Computed values

DFT (r2SCAN) run on boron oxyfluoride (Pbca) finished: computed band gap = 9.89 eV
DFT (r2SCAN) run on zinc-blende indium phosphide (F-43m) finished: computed band gap = 1.03 eV [experimental value: band gap = 1.3 eV (sphalerite)]
DD-r2SCANH with spin-orbit coupling run on TaSbO5 (P-1) finished: computed band gap = 5.32 eV
DFT (r2SCAN) run on HfNb4Mo (P-3m1) finished: computed band gap = 0.00 eV
hybrid DFT (HSE06) run on Mg2HgCdS4 (Pmn2_1) finished: computed band gap = 2.69 eV
DFT (r2SCAN) run on Bi4Ta6Nb13O13 (P4mm) finished: computed band gap = 0.00 eV
hybrid DFT (HSE06) run on LuNbO3 (Pnma) finished: computed band gap = 1.39 eV
DFT (r2SCAN) run on Rb2TlGaSn4 (Cc) finished: computed band gap = 0.37 eV
hybrid DFT (HSE06) run on polonium dioxide (Fm-3m), NM calculation finished: computed band gap = 2.60 eV
hybrid DFT (HSE06) run on ZnAlSbTe (R3m) finished: computed band gap = 2.05 eV
hybrid DFT (HSE06) run on ScIrSe3 (Pnma) finished: computed band gap = 0.98 eV
PBE0 run on CsRb2Hf3Ge3TaO16 (Cm) finished: computed band gap = 6.03 eV
hybrid DFT (HSE06) run on CsBa2I5 (Cmcm) finished: computed band gap = 4.87 eV
hybrid DFT (HSE06) run on YSiHBrF3 (P2/m) finished: computed band gap = 3.28 eV
hybrid DFT (HSE06) run on PbLaBi3Si3O13 (P63) finished: computed band gap = 5.10 eV
hybrid DFT (HSE06) run on CdBe5Se6 (R3) finished: computed band gap = 3.93 eV
hybrid DFT (HSE06) run on CuPdO2 (Pmmm) finished: computed band gap = 0.90 eV
DFT (r2SCAN) run on MnIr2Se4 (P2/m) finished: computed band gap = 0.00 eV
hybrid DFT (HSE06) run on PdGeTe (P2_13) finished: computed band gap = 0.00 eV
hybrid DFT (HSE06) run on bismuth triborate (Pca2_1) finished: computed band gap = 5.37 eV [experimental value: BiB3O6 (C2): band gap = 4.55 eV (single crystal)]
r2SCAN+rVV10 run on RbCeCuSe3 (Cmcm) finished: computed band gap = 0.80 eV
r2SCANh run on Zn2Ti3O8 (C2/m) finished: computed band gap = 3.65 eV
hybrid DFT (HSE06) run on LaMg5Sb9Se9S11 (Cm) finished: computed band gap = 2.00 eV
hybrid DFT (HSE06) run on MgGaSiAs3 (C222_1) finished: computed band gap = 1.71 eV
DFT (r2SCAN) run on Hf3Ti2B8N (P-6m2) finished: computed band gap = 0.00 eV
hybrid DFT (HSE06) run on CrZrV2O6 (R3) finished: computed band gap = 1.15 eV
DFT (PBEsol) run on Sc2BSe (P63/mmc) finished: computed band gap = 0.00 eV
hybrid DFT (HSE06) run on CdGe6Te7 (R3) finished: computed band gap = 0.53 eV
hybrid DFT (HSE06) run on CsYCoS3 (Cmcm) finished: computed band gap = 2.51 eV
hybrid DFT (HSE06) run on CuAlGeSiAs4 (I-4) finished: computed band gap = 0.98 eV
hybrid DFT (HSE06) run on NaTl6In7S14 (R-3) finished: computed band gap = 1.41 eV
hybrid DFT (HSE06) run on CsMgH3 (R-3m) finished: computed band gap = 3.67 eV